DFT results

Calculations on Cd4 Mg1 S4 Se1 (R3m, #160) (biaxially strained by +2.4% in the (11-20) plane) with PET-OMAD-S (machine-learned potential) yield a strain energy per atom of 7.638 meV per atom and a direction-averaged in-plane stress σ_ip (positive for tension) of 2.045 GPa.

With PBEsol, we obtain for CsSrCO3F (P-6m2) (-0.75% biaxial strain in the (11-20) plane) a lowest zone-center optical phonon frequency (negative if imaginary) of 89.01 cm⁻¹, a mean electronic dielectric constant ε_∞ of 2.620 and a direction-averaged n(0) of 1.619.

With HSE06, we obtain for Cd4HgS4Te (Imm2) (+2% biaxial strain in the (001) plane) a theoretical lowest direct bandgap of 1.177 eV, a strain energy per atom of 3.199 meV per atom and a direction-averaged in-plane stress σ_ip (positive for tension) of 0.928 GPa.

Calculations on SnPb5O8 (P-1) with r2SCAN+rVV10 yield a frequency of the highest optical mode at Γ in the computed cell of 670.8 cm⁻¹ and a ΔE_mix vs. P21/c Sn3O4 and P21/c Pb3O4 of -108.2 meV per atom.

With r2SCAN, we obtain for Co2 Mg1 Ta1 (P4/mmm, #123) a cell volume per atom of 14.3 Å^3/atom.

With r2SCANh, we obtain for As1 Ba1 Mg2 Sb1 (P3m1, #156) a theoretical lowest direct bandgap of 1.881 eV.

Calculations on Al1 As1 Ga3 N3 (Cm, #8) with MACE-MPA-0 (machine-learned potential) (remark: without LO-TO splitting) yield a highest-frequency Γ mode without LO–TO splitting of 524 cm⁻¹.

Calculations on Ag1 Ca1 Cd1 Si2 (I-4m2, #119) with mBEEF yield a cell volume per atom of 20.1 Å^3/atom.

With PET-OMAD-S (machine-learned potential), we obtain for Al2 Ga1 In1 P4 (P-42m, #111) (uniaxial strain ε = +1.6% along [001]) a lowest zone-center optical phonon frequency (negative if imaginary) of 68.07 cm⁻¹.

Calculations on Ga2 O6 Sr3 (I4/mmm, #139) with HISS yield a theoretical lowest direct bandgap of 4.554 eV.

Calculations on Cs3 O2 S2 Ta1 (Imm2, #44) (pressure: 1 GPa) with PBEsol (remark: without LO-TO splitting) yield a highest-frequency Γ mode without LO–TO splitting of 844 cm⁻¹.

With LDA, we obtain for Cu1 In1 Ni2 (P4/mmm, #123) an average DOS within approximately ±0.2 eV of the Fermi level of 0.315 states/eV per atom, a Fermi velocity averaged over the Fermi surface of 4.686 10⁵ m/s, a Hill-averaged shear modulus G_H of 75.45 GPa, an isotropic Young's modulus in the Voigt–Reuss–Hill (VRH) scheme of 199.4 GPa, a C11 of 257.7 GPa and a C12 of 136.0 GPa.

With PET-MAD-S 1.6 (machine-learned potential), we obtain for Bi1 Ca2 Cd2 K4 Sb3 (Fmm2, #42) a bulk modulus B_0 of 21 GPa.

In the lab, unstrained ZnSe (zinc blende, F-43m) shows a highest zone-centre phonon of 205 cm⁻¹ (powder, 300 K, Raman scattering). Calculations on ZnSe (R3m) (+1% biaxial strain in the (0001) plane) with HSE06 (remark: without LO-TO splitting) yield a highest-frequency Γ mode without LO–TO splitting of 234 cm⁻¹.

Calculations on Bi1 Ca1 I6 K1 (P312, #149) (biaxially strained by +0.8% in the (0001) plane) with HSE06 yield a theoretical lowest direct bandgap of 3.676 eV.

With SOGGA, we obtain for Hf1 In6 La2 Zn3 (C2/m, #12) an average DOS within approximately ±0.4 eV of the Fermi level of 0.405 states/eV per atom and a ΔE_mix vs. P4/mmm HfZnIn2 and P4/mmm LaZnIn2 of 13.56 meV per atom.

With PET-MAD-S 1.6+D3(BJ) (machine-learned potential), we obtain for F7 H1 Mg1 Sr1 Zn2 (Amm2, #38) a cell volume per atom of 12.6 Å^3/atom.

Calculations on Mo1 Rh2 Zn1 (P4/mmm, #123) with HSE06 yield a C13 of 177.7 GPa, a C33 of 309.6 GPa, a C44 of 145.1 GPa, a Voigt-Reuss-Hill Poisson ratio ν_VRH of 0.284, a polycrystalline longitudinal sound velocity of 5.968 km/s and a polycrystalline transverse sound velocity of 3.277 km/s.

Calculations on C1 Hf2 Sb1 (P6_3/mmc, #194) with AM05 yield an average DOS within approximately ±0.2 eV of the Fermi level of 0.433 states/eV per atom.

Calculations on Mg2PN3 (Cmc21) with N12 yield a lowest zone-center optical phonon frequency (negative if imaginary) of 238.6 cm⁻¹, a mean electronic dielectric constant ε_∞ of 4.058 and a direction-averaged n(0) of 2.014.

Calculations on YScAu4 (C2/m) with PET-OMat-S (machine-learned potential) yield a lowest zone-center optical phonon frequency (negative if imaginary) of 62.01 cm⁻¹.

With r2SCAN+rVV10, we obtain for GaIn2SbTe6 (Pm) a volumetric mass density of 6.392 g cm⁻³, an average nearest-neighbor distance of 2.856 angstrom, a cell parameter a of 7.303 angstrom, a lattice parameter b of 4.185 angstrom, a β (conventional cell) of 104.6 deg and a mean bond length between the Ga site and its 6 nearest neighbours of 2.939 angstrom.

Calculations on GaB (R3m) with MS-PBEl yield an average DOS within approximately ±0.2 eV of the Fermi level of 0.231 states/eV per atom and a Fermi velocity averaged over the Fermi surface of 11.71 10⁵ m/s.

Calculations on C1 In1 Sc2 (R-3m, #166) with r2SCAN yield a ρ(300 K) of 20.4 μΩ·cm.

Calculations on O1 Y6 (P-31m, #162) with MVS yield an average DOS within approximately ±0.2 eV of the Fermi level of 1.331 states/eV per atom.

Calculations on Ge1 Mo2 (I4/mmm, #139) with rVV10 yield an E_form of 0.09 eV/atom.

Calculations on Co1 Pt4 (I4/mmm, #139) with WC yield a theoretical bandgap of 0.00 eV.

With r2SCAN+D3(BJ)-ATM, we obtain for Sc5 Ti1 W2 Zn4 (I4mm, #107) a cell volume per atom of 17.8 Å^3/atom.

With r2SCAN, we obtain for Cu1 Ni5 (P4/mmm, #123) a lowest zone-center optical phonon frequency (negative if imaginary) of 108.8 cm⁻¹.

Calculations on Be3 Cd2 Se7 Zn2 (R3m, #160) with PBEsol yield an E_form of -0.61 eV/atom.

Calculations on Li1 Na1 P1 Rb1 (R3m, #160) (keeping the RbNaLiAs lattice) with PBEsol (remark: doubtful: the gap is so narrow that the bands may be crossed or inverted) yield a theoretical bandgap of 0.06 eV.

Calculations on H1 Rb1 S1 (Cmcm, #63) with HSE06 yield a theoretical lowest direct bandgap of 4.145 eV.